{"formula": "Co5Al4Sn", "sg": "P4/mmm", "xc": "PBEsol", "ΔH_f [eV atom⁻¹]": -0.45}
{"formula": "EuLaZnIn", "sg": "Imm2", "xc": "HSE12s", "total magnetic moment per atom [μB/atom]": 1.80}
{"formula": "L12 FePd3", "sg": "Pm-3m", "case": "at 10 GPa", "xc": "rev-vdW-DF2", "total magnetic moment per atom [μB/atom]": 1.07, "measured": "FePd3 (Cu3Au type, Pm-3m) at ambient pressure: saturation moment per atom 1.1 μB (polycrystal, atomically ordered, extrapolated to 0 K, magnetisation)"}
{"formula": "WB2", "sg": "R-3m", "xc": "r²SCAN-L", "average volume per atom [Å³/atom]": 9.2, "measured": "WB2 (P6/mmm): volume 8.03 Å³/atom (diffraction)"}
{"formula": "Ca8Zn3Ag", "sg": "P422", "xc": "r²SCAN+SOC", "DOS near E_F (about ±0.4 eV) [states/eV per atom]": 0.778}
{"formula": "Rb2K2HgP2", "sg": "R-3m", "xc": "PBEsol", "lowest zone-center optical phonon frequency (negative if imaginary) [cm⁻¹]": 42.25}
{"formula": "NdFeSi3", "sg": "Fmm2", "xc": "r²SCAN+SOC", "DOS near E_F (about ±0.4 eV) [states/eV per atom]": 0.551, "maximum local spin moment [μ_B]": 2.688, "maximum absolute site-resolved orbital moment m_orb [μ_B]": 0.492}
{"formula": "PtTe3", "sg": "P4/mmm", "xc": "MS-PBEl", "DOS near E_F (about ±0.2 eV) [states/eV per atom]": 0.468}
{"formula": "PdAu3", "sg": "Imm2", "xc": "PET-MAD-S 1.6 (machine-learned potential)", "maximum zone-centre phonon frequency ω_max of the modelled cell [cm⁻¹]": 159.9, "ΔH_mix from the P63/mmc end members Pd and Au [meV/atom]": -59.09}
{"formula": "CsLiZn2P2", "sg": "P-3m1", "xc": "GW (G₀W₀@r²SCAN)", "computed bandgap energy [eV]": 1.84}
{"formula": "aluminum arsenate", "sg": "F-43m", "xc": "HSE06", "m_e* [m_e]": 0.51}
{"formula": "LiTa2NbO8", "sg": "C2", "xc": "PBEsol", "remark": "doubtful: the cell isn't fully relaxed", "total (electronic + ionic) dielectric constant": 29.2}
{"formula": "Pb2AlTaO6", "sg": "Fm-3m", "xc": "PBEsol", "bulk elastic modulus [GPa]": 188}
{"formula": "BeZn3S2Se2", "sg": "Cmm2", "xc": "PET-OMat-S (machine-learned potential)", "ΔH_f [eV atom⁻¹]": -0.78}
{"formula": "Mg2CdZnS4", "sg": "Cm", "xc": "r²SCAN", "orientationally averaged effective hole mass (harmonic average) [m_e]": 0.758, "maximum zone-centre phonon frequency ω_max of the modelled cell [cm⁻¹]": 359.2}
{"formula": "Ba2Cd2Au4ZnCu", "sg": "C222", "xc": "PET-MAD-S 1.6 (machine-learned potential)", "G_H [GPa]": 14.50, "Hill-averaged Young's modulus [GPa]": 40.26, "polycrystalline Poisson's ratio ν (Hill average)": 0.389, "aggregate compressional wave velocity V_P [km s⁻¹]": 2.852, "shear sound speed (polycrystalline) [km s⁻¹]": 1.217, "Debye temperature (elastic) [K]": 141.9}
{"formula": "ZrRhAl2", "sg": "P4/mmm", "xc": "optB88-vdW", "DOS near E_F (about ±0.2 eV) [states/eV per atom]": 0.634, "Fermi-surface average of v_F [10⁵ m/s]": 4.274}
{"formula": "Ce3CrN", "sg": "Pm-3m", "xc": "MACE-MPA-0 (machine-learned potential)", "G_H [GPa]": 31.57, "Hill-averaged Young's modulus [GPa]": 81.66, "C11 [GPa]": 112.9, "C12 [GPa]": 42.38, "C44 [GPa]": 29.31, "polycrystalline Poisson's ratio ν (Hill average)": 0.293}
{"formula": "WTiC2", "sg": "R-3m", "xc": "HISS+SOC", "DOS near E_F (about ±0.2 eV) [states/eV per atom]": 0.221, "Fermi-surface average of v_F [10⁵ m/s]": 7.906}
{"formula": "TaV2Pd9", "sg": "P-3m1", "xc": "r²SCAN", "remark": "doubtful", "mixing enthalpy with respect to Pm-3m VPd3 and Pm-3m TaPd3 [meV/atom]": -79.87}
{"formula": "B5P3AsSb", "sg": "R3m", "xc": "PET-MAD-S 1.6 (machine-learned potential)", "average volume per atom [Å³/atom]": 13.3}
{"formula": "Sc3PtIn2", "sg": "P4/mmm", "xc": "HISS", "remark": "without LO-TO splitting", "highest optical phonon frequency at Γ [cm⁻¹]": 256}
{"formula": "NaAlPo2", "sg": "I4/mcm", "xc": "PET-MAD-S 1.6 (machine-learned potential)", "ΔH_f [eV atom⁻¹]": -0.60}
{"formula": "TiZr5C3", "sg": "R3", "xc": "LDA", "DOS near E_F (about ±0.2 eV) [states/eV per atom]": 0.764}
{"formula": "Nb3Mo3AgAl", "sg": "Pmm2", "xc": "PBEsol", "computed bandgap energy [eV]": 0.00}
{"formula": "InGaN2", "sg": "Pmn21", "xc": "PBEsol", "average volume per atom [Å³/atom]": 13.3}
{"formula": "zinc-blende ZnSe", "sg": "F-43m", "case": "-2% equibiaxial strain in (110)", "xc": "Stillinger-Weber (force field)", "average volume per atom [Å³/atom]": 22.2, "measured": "unstrained ZnSe (F-43m): volume 22.55 Å³/atom (diffraction)"}
{"formula": "CoAuIn4", "sg": "P4/mmm", "xc": "optB88-vdW", "average volume per atom [Å³/atom]": 22.1}
{"formula": "Ti2PtAl3", "sg": "R-3m", "xc": "SevenNet-0 (machine-learned potential)", "bulk elastic modulus [GPa]": 143}
{"formula": "MgAs2", "sg": "I4122", "xc": "PBEsol", "m_e* [m_e]": 0.12}
{"formula": "Zn4Se3Te", "sg": "I-42m", "xc": "r²SCAN+D4", "total (electronic + ionic) dielectric constant": 9.7}
{"formula": "Hf2Nb2CN3", "sg": "P-3m1", "xc": "OFR2", "average volume per atom [Å³/atom]": 11.2}